PBEsol predicts that La2CoO4 (space group I4/mmm, no. 139) (+2.4% (001) biaxial strain) has a theoretical band gap of 0.00 eV.

PBE gives MoCoCdAl9 (space group P-6m2, no. 187) (remark: doubtful) a volume of 16.6 Å^3/atom.

LDA predicts that InTlSe2 (space group I4/mcm, no. 140) has a ρ_calc of 8.011 g/cm3, an average distance from each atom to its closest neighbor of 2.856 Å, an a of 7.558 Å, a lattice parameter c of 6.925 Å and a ⟨dNN⟩ (Tl site, 4-fold coordination) of 2.730 Å. In experiments on it, the density is 7.18 g/cm³ (tetragonal, single crystal, 293 K) and a = 8.075 Å.

HSE06@PBE gives a sheet of Mg4I5Br3 (strained +4.5% along both in-plane axes) an IP of 7.45 eV.

CHGNet 0.3.0 (machine-learned potential) gives cubic perovskite LaAlO3 (+2.4% (001) biaxial strain) (remark: without LO-TO splitting) a highest-frequency Γ mode without LO–TO splitting of 650 cm-1.

PBE gives Pd2Te2SeS (space group P3m1, no. 156) (P3m1 chemical order, 38% hetero-pairs) (remark: doubtful: it includes the strain energy of another functional's geometry) a formation energy of -0.22 eV atom⁻¹.

r²SCAN gives HfTa2ZrSi4 (space group Pmm2, no. 25) (+1% (001) biaxial strain) an a of 3.071 Å, a lattice parameter b of 8.592 Å, a lattice parameter c of 5.152 Å, a ρ_calc of 9.087 g/cm3, an average distance from each atom to its closest neighbor of 2.732 Å and a minimum first-shell coordination distance d_min of Hf of 2.822 Å.

PBE+D3(BJ) predicts that HgZnS2 (space group P3m1, no. 156) has a conduction-band effective mass of 0.07 m_e.

PBE predicts that antifluorite K2ReBr6 (space group Fm-3m) (+1.2% biaxial strain in the (001) plane) (remark: not the ground state) has a magnetic moment per atom of 0.33 μ_B/atom.

PBEsol predicts that MgZnO2 (space group Cm, no. 8) has a volume of 11.9 Å^3/atom.

PET-MAD-S 1.6 (machine-learned potential) gives Na4B2O5 (space group C2/c, no. 15) (+2% equibiaxial strain in (100), other strain components zero) an energy relative to the unstrained structure of 3.367 meV/atom and an average in-plane stress (σxx + σyy)/2 (tensile > 0) of 2.308 GPa.

r²SCAN+rVV10 gives TaMo3S8 (space group Imm2, no. 44) (remark: doubtful: it includes the strain energy of another functional's geometry) a formation energy of -1.10 eV atom⁻¹.

GFN1-xTB (tight binding) predicts that CoNi4Si10 (space group R-3m) (at 3 GPa) has a volume of 14.3 Å^3/atom.

PBE gives AlGaAsP (space group Pmm2) a conduction-band effective mass of 0.14 m_e.

LDA predicts that In2Si2O7 (space group C2/m, no. 12) (+3% (100) biaxial strain) has a d_max from In to its first coordination shell of 2.213 Å and a strain perpendicular to the (100) plane of -2.861 %.

PBE predicts that NiAs-type MnSe (space group P63/mmc) (+1% biaxial strain in the (0001) plane) (remark: without LO-TO splitting) has a highest-frequency Γ mode without LO–TO splitting of 190 cm-1.

PET-OMat-S (machine-learned potential) gives BaEuV2O6 (space group P4/mmm, no. 123) (remark: without LO-TO splitting) a highest-frequency Γ mode without LO–TO splitting of 504 cm-1.

PBEsol gives CsCl-type ZrCu (remark: doubtful) a magnetic moment per atom of 0.00 μ_B/atom.

GFN1-xTB (tight binding) predicts that GeSi3 (space group P-4m2, no. 115) has a volume of 22.6 Å^3/atom.

vdW-DF-cx gives HfTiV2O8 (space group C222, no. 21) (at the lattice parameters of HfTiZr2O8) (remark: doubtful) a N(E) within ~0.4 eV of EF of 0.456 states/eV per atom and a spin polarisation in the vicinity of the Fermi level of 97.46 %.

Stillinger-Weber (force field) predicts that a sheet of MoSSe (uniaxially strained in-plane by +0.75%, normal to a shortest lattice vector) has an energy relative to the unstrained structure of 0.500 meV/atom and a uniaxial stress (tension positive) of 0.717 N/m.

PBEsol gives Mn3NiF8 (space group P2/m, no. 10) a magnetic moment per atom of 0.25 μ_B/atom.

vdW-DF-cx gives NbMo2WS8 (space group P-6m2, no. 187) a theoretical band gap of 0.00 eV.

LDA gives Si3C2Ge (space group I-4m2) a N(E) within ~0.2 eV of EF of 0.196 states/eV per atom.

PBEsol gives InGa2AlAs4 (space group Pm) a formation energy of -0.30 eV atom⁻¹.

PBE gives CoPtCu (space group I4mm, no. 107) (at the lattice parameters of CoNiCu) a Drude plasma frequency for light polarized along c of 5.834 eV, a (ρλ)_avg over directions of 6.861 10⁻¹⁶ Ω m², a resistivity–mean free path product in the basal plane of 6.164 10⁻¹⁶ Ω m² and a (ρλ)_c of 8.867 10⁻¹⁶ Ω m².

optB88-vdW predicts that Zr2N (space group P42/mnm) (+3.6% uniaxial strain along [001], other dimensions held) has a theoretical band gap of 0.00 eV.

MACE-MPA-0 (machine-learned potential) gives Mn2CuCoGe2 (space group P-6m2, no. 187) (uniaxial ε_[1-100] = +1.6%, ε⊥ = 0) an energy relative to the unstrained structure of 2.383 meV/atom and a uniaxial stress (+ tensile, − compressive) of 3.528 GPa.

AM05 predicts that Pd2In3Al (space group Cmmm, no. 65) has a formation energy of -0.39 eV atom⁻¹.

PBEsol predicts that B1 AlN (strained +3.6% in shear between [001] and [110]) (remark: doubtful: differences from other cells or methods may come from unequal k-meshes, smearings or other settings) has a lowest zone-centre optic mode frequency (negative when imaginary) of 461.2 cm-1.

PBE predicts that NbWTi2O8 (space group Imm2, no. 44) (under uniaxial strain of +1% in the [010] direction) has an a of 6.731 Å, a lattice parameter b of 6.854 Å, a lattice parameter c of 5.906 Å, a ρ_calc of 6.100 g/cm3, an average distance from each atom to its closest neighbor of 1.991 Å and a minimum first-shell coordination distance d_min of Ti of 1.981 Å.

r²SCAN+rVV10 predicts that TeTiO4 (space group Cmmm, no. 65) (remark: doubtful: it includes the strain energy of another functional's geometry) has a formation energy of -2.09 eV atom⁻¹.